Calculated properties

Within GGA-PBEsol, GaAlAs2 [P3m1] (-2.4% (0001) biaxial strain) (remark: without LO-TO splitting) is found to have a highest phonon wavenumber at q = 0 (without LO–TO splitting) of 370 cm^-1. Within PET-OMat-S (machine-learned potential), Na3Bi [Fm-3m] (remark: without LO-TO splitting) is found to have a highest phonon wavenumber at q = 0 (without LO–TO splitting) of 147 cm^-1. Within r²SCAN, AgCu2Sb [F-43m] (remark: without LO-TO splitting) is found to have a highest phonon wavenumber at q = 0 (without LO–TO splitting) of 119 cm^-1. Hg4S2SeTe [R3m] was studied in PET-OMAD-S (machine-learned potential) (remark: without LO-TO splitting), where its highest phonon wavenumber at q = 0 (without LO–TO splitting) equals 273 cm^-1. Within MACE-MPA-0 (machine-learned potential), HgFeAl4S8 [F-43m] (remark: without LO-TO splitting) is found to have a highest phonon wavenumber at q = 0 (without LO–TO splitting) of 419 cm^-1. Sc2CoZn4Pb4 [Pmm2] was studied in SevenNet-l3i5 (machine-learned potential) (remark: without LO-TO splitting), where its highest phonon wavenumber at q = 0 (without LO–TO splitting) equals 220 cm^-1. Within PET-OMat-S (machine-learned potential), Hf2TiCN2 [Imm2] (remark: without LO-TO splitting) is found to have a highest phonon wavenumber at q = 0 (without LO–TO splitting) of 630 cm^-1. Within GGA-PBE, Mg4SnSiO8 [C2/m] (remark: without LO-TO splitting) is found to have a highest phonon wavenumber at q = 0 (without LO–TO splitting) of 677 cm^-1. NaAgSe [P4/nmm] was studied in GGA-PBEsol (remark: without LO-TO splitting), where its highest phonon wavenumber at q = 0 (without LO–TO splitting) equals 169 cm^-1. theta-TaN [P-6m2] (+2.4% (0001) biaxial strain) was studied in GGA-PBEsol (remark: without LO-TO splitting), where its highest phonon wavenumber at q = 0 (without LO–TO splitting) equals 524 cm^-1. Within MACE-MPA-0 (machine-learned potential), Sn5Si9 [Imm2] (remark: without LO-TO splitting) is found to have a highest phonon wavenumber at q = 0 (without LO–TO splitting) of 402 cm^-1. When HfS2 (P-3m1) is measured, the highest zone-centre phonon is 336 cm⁻¹ (single crystal, Raman scattering). Within PET-MAD-S 1.6+D3(BJ) (machine-learned potential), 1T-HfS2 [P-3m1] (remark: without LO-TO splitting) is found to have a highest phonon wavenumber at q = 0 (without LO–TO splitting) of 324 cm^-1. Within PBEsol+D3(BJ), Na2S [Fm-3m] (remark: without LO-TO splitting) is found to have a highest phonon wavenumber at q = 0 (without LO–TO splitting) of 229 cm^-1. Within PBE+D3, Sn3C2Ge [Imm2] (remark: without LO-TO splitting) is found to have a highest phonon wavenumber at q = 0 (without LO–TO splitting) of 534 cm^-1. Within GGA-PBEsol, Pt2NI [P-4m2] (remark: without LO-TO splitting) is found to have a highest phonon wavenumber at q = 0 (without LO–TO splitting) of 607 cm^-1. CdHgTe2 [P3m1] (under biaxial strain of +2% in the (0001) plane, other dimensions fixed) was studied in GGA-PBEsol (remark: without LO-TO splitting), where its highest phonon wavenumber at q = 0 (without LO–TO splitting) equals 134 cm^-1.